DFT results

Hf2NbVO8F2 in Cm was studied in GGA-PBEsol, where its calculated minimum direct energy gap equals 3.147 eV. Ag5CuO2Te in P4/mmm was studied in GGA-PBEsol, where its density ρ equals 7.424 g/cm3, its ⟨dNN⟩ equals 2.263 Å, its lattice parameter along the a axis equals 4.178 Å, its cell parameter along the c axis equals 9.772 Å and its mean distance between the silver site and the 2 closest atoms equals 2.412 Å. Fe2SbO in I41/amd (fixed Fe2BiO cell) was studied in PBEsol+DMFT, where its calculated bandgap energy equals 0.00 eV. Within SOGGA, VAu3 in Pm-3m (fixed VPt3 cell) is found to have a magnetic moment of 0.85 μB/atom. C23H11F5Se2S2 in P-1 was studied in r²SCAN+D3(BJ), where its cell volume per atom equals 11.7 Å^3/atom. Within TASK, C4H5BrN2O in P-1 (-3% biaxial strain parallel to (001)) is found to have a calculated minimum direct energy gap of 4.651 eV. NaAlSiSe4 in I-4 was studied in SevenNet-0 (machine-learned potential) (remark: without LO-TO splitting), where its ω_max(Γ) equals 375 cm-1. Within GGA-PBEsol, Zr3Pt2NiSi3 in Imm2 is found to have a cell volume per atom of 17.8 Å^3/atom. AsPTe3 in C2/m was studied in r²SCAN+D3(BJ), where its enthalpy of formation equals 0.11 eV atom⁻¹. Within r²SCAN+D3(BJ)-ATM, C10H8N2S in P-1 is found to have a cell volume per atom of 10.2 Å^3/atom. Experiment gives C10H8N2S (P-1) a volume of 10.49 Å³/atom (120 K, diffraction). C4H8N10O8 in P-1 (at 1 gigapascals) was studied in DD-RSH-CAM, where its calculated minimum direct energy gap equals 5.537 eV. PdCoSn6 in R-3 was studied in GGA-PBEsol, where its DOS within ~0.2 eV of EF equals 0.623 states/eV per atom.